GGA-PBEsol gives Ni2Si3 in P63/mmc, hexagonal (remark: without LO-TO splitting) a top zone-centre optical mode of 380 cm^-1.

r2SCAN+D3(BJ) predicts that ScAlF6 in Fm-3m, cubic (remark: without LO-TO splitting) has a top zone-centre optical mode of 691 cm^-1.

r²SCAN gives Fe8Co2GaSn in I4/mmm, tetragonal (remark: without LO-TO splitting) a top zone-centre optical mode of 292 cm^-1.

HSE gives SrMgPdSi2 in I-4m2, tetragonal (remark: without LO-TO splitting) a top zone-centre optical mode of 393 cm^-1.

GGA-PBEsol predicts that Al4AsTe3 in I4/mmm, tetragonal (remark: without LO-TO splitting) has a top zone-centre optical mode of 234 cm^-1.

CHGNet 0.3.0+D3(BJ) (machine-learned potential) gives ZnN6 in P21/c (remark: without LO-TO splitting) a top zone-centre optical mode of 2294 cm^-1.

r²SCAN predicts that CdZnHg2STe3 in Amm2 (-1.6% biaxial strain in the (001) plane) (remark: without LO-TO splitting) has a top zone-centre optical mode of 233 cm^-1.

HSE gives B19 MoRh (remark: without LO-TO splitting) a top zone-centre optical mode of 226 cm^-1.

PET-OMat-S (machine-learned potential) gives SnHg5Se5Te in P3m1, trigonal (remark: without LO-TO splitting) a top zone-centre optical mode of 141 cm^-1.

r²SCAN gives Ca2MgS3 in Cc, monoclinic (remark: without LO-TO splitting) a top zone-centre optical mode of 314 cm^-1.

PET-MAD-S 1.6+D3(BJ) (machine-learned potential) gives Rh3P3I5F in P31m (remark: without LO-TO splitting) a top zone-centre optical mode of 430 cm^-1.

PET-OMat-S (machine-learned potential) predicts that V3Fe in Pm-3n (-2.25% biaxial strain in the (001) plane, other dimensions held) (remark: without LO-TO splitting) has a top zone-centre optical mode of 389 cm^-1.

GGA-PBEsol gives ScNbW4 in F-43m, cubic (remark: without LO-TO splitting) a top zone-centre optical mode of 283 cm^-1.

r2SCAN+D3(BJ)-ATM gives KP3 in I4/mcm, tetragonal (remark: without LO-TO splitting) a top zone-centre optical mode of 819 cm^-1.

r²SCAN gives MnCo2Al in Fm-3m, cubic (remark: without LO-TO splitting) a top zone-centre optical mode of 356 cm^-1.

GGA-PBEsol predicts that Y3AlO in Pm-3m, cubic (remark: without LO-TO splitting) has a top zone-centre optical mode of 431 cm^-1.

r²SCAN predicts that Cu2In4SbPTe4 in C222, orthorhombic (remark: without LO-TO splitting) has a top zone-centre optical mode of 295 cm^-1.

r²SCAN gives Ga2AlBP4 in Amm2, orthorhombic (uniaxial strain ∥ [010]: -1.5%) (remark: without LO-TO splitting) a top zone-centre optical mode of 627 cm^-1.

r²SCAN gives caesium peroxide in Cmce, orthorhombic (remark: without LO-TO splitting) a top zone-centre optical mode of 825 cm^-1. As measured, CsO (Immm) has a highest zone-centre phonon of 742 cm⁻¹ (by Raman scattering).

rev-vdW-DF2 predicts that cinnabar (HgS) in P3221 (+3% biaxial strain in the (0001) plane) (remark: without LO-TO splitting) has a top zone-centre optical mode of 326 cm^-1. When unstrained HgS (P3121) is measured, the highest zone-centre phonon is 342 cm⁻¹ (Raman and infrared spectroscopy).

GGA-PBEsol predicts that tungsten diphosphide in C2/m, monoclinic (biaxial ε∥ = +3%, (100) plane) (remark: without LO-TO splitting) has a top zone-centre optical mode of 481 cm^-1. When unstrained WP2 (C2/m) is measured, the highest zone-centre phonon is 508 cm⁻¹ (single crystal, Raman scattering).

PET-OMAD-S (machine-learned potential) gives Au3AsTe4 in I-42m, tetragonal (remark: without LO-TO splitting) a top zone-centre optical mode of 176 cm^-1.

GGA-PBEsol gives TiWCN in Amm2 (remark: without LO-TO splitting) a top zone-centre optical mode of 758 cm^-1.

r²SCAN predicts that AlZrZn2 in P4/mmm, tetragonal (remark: without LO-TO splitting) has a top zone-centre optical mode of 256 cm^-1.